Calculated properties

TiO2 (space group Fd-3m)
functional: GGA-PBEsol
unit-cell parameter a: 8.344 Å
crystal density: 1.826 g/cm³
mean distance to the closest neighbouring atom: 1.806 Å
min. O–1NN distance: 1.806 Å
maximum distance from O to its first-shell neighbors: 1.806 Å
measured: TiO2 (phase not stated): density 4.24 g/cm³ (ceramic, true density)

Sc4AlInN6 (space group C2/m), +1% uniaxial strain along [010]
functional: GGA-PBE
calculated E$_{g}$ (direct): 1.619 eV

FePt$_{2}$Ni$_{5}$ (space group #123), biaxially strained by +1.5% in the (001) plane
functional: EAM (force field)
strain energy per atom: 2.312 meV/atom
average in-plane stress (tensile positive): 2.042 GPa

CdPSe$_{3}$, 2D slab, under an in-plane biaxial strain of +4%
functional: HSE06@PBE
calculated E$_{g}$ (direct): 2.269 eV

NbMoV2O8 (space group Pmmm)
functional: GGA-PBE
heat of formation: -2.24 eV/atom

cadmium metastannate (space group #12), biaxially strained by -0.8% in the (100) plane
functional: GGA-PBEsol
calculated band gap E$_{g}$: 0.71 eV
measured: unstrained CdSnO3 (Pnma): band gap 3.0 eV (powder)

ordered Mo$_{0.5}$W$_{0.5}$B$_{4}$ (space group #12), +2.4% uniaxial deformation along [001]
functional: PET-MAD-S 1.6 (machine-learned potential)
strain energy per atom: 10.60 meV/atom
axial stress under uniaxial loading (tensile positive): 15.77 GPa

nickel titanium (space group #187), at the lattice parameters of TiCu
functional: GGA-PBE
magnetization M: 0.00 Bohr magnetons per atom

zinc germanium arsenide (space group #115)
functional: DFT-LDA
remark: doubtful
DOS within ~0.2 eV of E$_{F}$: 0.052 states/eV per atom

tetragonal PbTiO3 (space group P4mm), +1% biaxial strain in the (001) plane
functional: GGA-PBE
unit-cell parameter a: 3.880 Å
length of lattice vector c: 4.656 Å
crystal density: 7.179 g/cm³
mean distance to the closest neighbouring atom: 1.997 Å
min. Pb–1NN distance: 2.493 Å
maximum distance from Pb to its first-shell neighbors: 2.493 Å
measured: unstrained PbTiO3 (P4mm): density 7.9 g/cm³ (single crystal); unstrained PbTiO3 (tetragonal, P4mm): a = 3.902, c = 4.147 Å

vanadium diselenide, 2D slab
functional: GGA-PBE
electron affinity (EA): 5.31 eV

RuSi (space group P63/mmc), started as wurtzite
functional: GGA-PBEsol
ΔE relative to P213: 697.7 meV/atom

Ti$_{2}$MoGeSi$_{5}$ (space group #8), at the lattice parameters of MoW$_{2}$GeSi$_{5}$
functional: GGA-PBEsol
mean distance to the closest neighbouring atom: 2.594 Å
Ti-site bond length averaged over the 10 nearest neighbours: 2.631 Å

titanium monofluoride (space group #225), pressure: 10 GPa
functional: optB88-vdW
DOS within ~0.2 eV of E$_{F}$: 1.013 states/eV per atom
average Fermi velocity: 4.310 10⁵ m/s

PtCuGe$_{2}$ (space group #58)
functional: GGA-PBEsol
atomic volume: 16.0 Å³/atom

ordered AlSe$_{0.5}$S$_{0.5}$ (space group #156)
functional: PET-MAD-S 1.6 (machine-learned potential)
remark: doubtful: it includes the strain energy of another functional's geometry
ΔE relative to the P$\bar{3}$m1 configuration: -0.213 meV/atom

CsKPtF$_{6}$ (space group #216)
functional: SCAN
atomic volume: 17.5 Å³/atom

zinc-blende BeS (space group F-43m), -3% uniaxial strain along [001], other dimensions held
functional: PBEsol+D3(BJ)-ATM
hole effective mass (harmonic mean over directions): 0.432 m₀
strain energy per atom: 6.562 meV/atom
axial stress under uniaxial loading (tensile positive): -5.119 GPa

γ-germanium monotelluride (space group #62)
functional: r²SCAN+rVV10
crystal density: 6.167 g/cm³
mean distance to the closest neighbouring atom: 2.835 Å
unit-cell parameter a: 12.03 Å
b-axis lattice constant: 4.181 Å
length of lattice vector c: 4.288 Å
Te-site bond length averaged over the 3 nearest neighbours: 2.837 Å
measured: GeTe (R3m): density 6.14 g/cm³

tantalum(V) oxide (space group #12), -0.8% uniaxial deformation along [010]
functional: HSE06@PBE
calculated E$_{g}$ (direct): 5.165 eV
measured: unstrained Ta2O5 (Amm2): band gap 4.0 eV (powder, diffuse reflectance)

ordered GaP$_{0.25}$As$_{0.75}$ (space group #8)
functional: PBE+D3(BJ)
hole effective mass (harmonic mean over directions): 0.108 m₀

α-cristobalite GeO2 (space group P41212), +2% biaxial strain in the (001) plane
functional: GGA-PBE
unit-cell parameter a: 5.180 Å
length of lattice vector c: 7.237 Å
crystal density: 3.579 g/cm³
mean distance to the closest neighbouring atom: 1.779 Å
min. Ge–1NN distance: 1.779 Å
maximum distance from Ge to its first-shell neighbors: 1.785 Å
measured: unstrained GeO2 (phase not stated): density 4.25 g/cm³; unstrained GeO2 (α-cristobalite type, P41212): a = 4.99, c = 7.06 Å

AuHO$_{2}$, 2D slab, uniaxial strain of +1.5% parallel to the shortest primitive vector
functional: DFT-LDA
calculated band gap E$_{g}$: 1.16 eV

Al$_{6}$N$_{5}$P (space group #156)
functional: GGA-PBEsol
lowest zone-center optical phonon frequency (negative if imaginary): 71.15 cm-1

Sr$_{2}$RuNbO$_{6}$ (space group #12), biaxially strained by +0.8% in the (001) plane
functional: GGA-PBEsol
magnetization M: 0.10 Bohr magnetons per atom

CuBiO$_{2}$ (space group #99), pressure: 2 GPa
functional: GGA-PBEsol
DOS within ~0.2 eV of E$_{F}$: 0.176 states/eV per atom
average Fermi velocity: 5.408 10⁵ m/s

GeSb$_{2}$S$_{4}$ (space group #119)
functional: GGA-PBE
remark: doubtful: it includes the strain energy of another functional's geometry
heat of formation: -0.13 eV/atom

cubic Laves phase LuAl$_{2}$
functional: r²SCAN
remark: without LO-TO splitting
highest-frequency Γ mode without LO–TO splitting: 430 cm-1

RuCoNiSi$_{6}$ (space group #156), biaxially strained by +2% in the (0001) plane
functional: GGA-PBEsol
DOS within ~0.2 eV of E$_{F}$: 0.371 states/eV per atom
strain energy per atom: 8.731 meV/atom
average in-plane stress (tensile positive): 5.189 GPa

ordered Ge$_{0.875}$Sn$_{0.125}$ (space group #156)
functional: PET-MAD-S 1.6 (machine-learned potential)
atomic volume: 24.6 Å³/atom

PdNi$_{2}$ (space group #15), biaxially strained by +1.6% in the (010) plane
functional: EAM (force field)
strain energy per atom: 4.788 meV/atom
average in-plane stress (tensile positive): 3.753 GPa

Pb$_{2}$SnCd$_{2}$Se$_{5}$ (space group #160)
functional: PW91
heat of formation: -0.52 eV/atom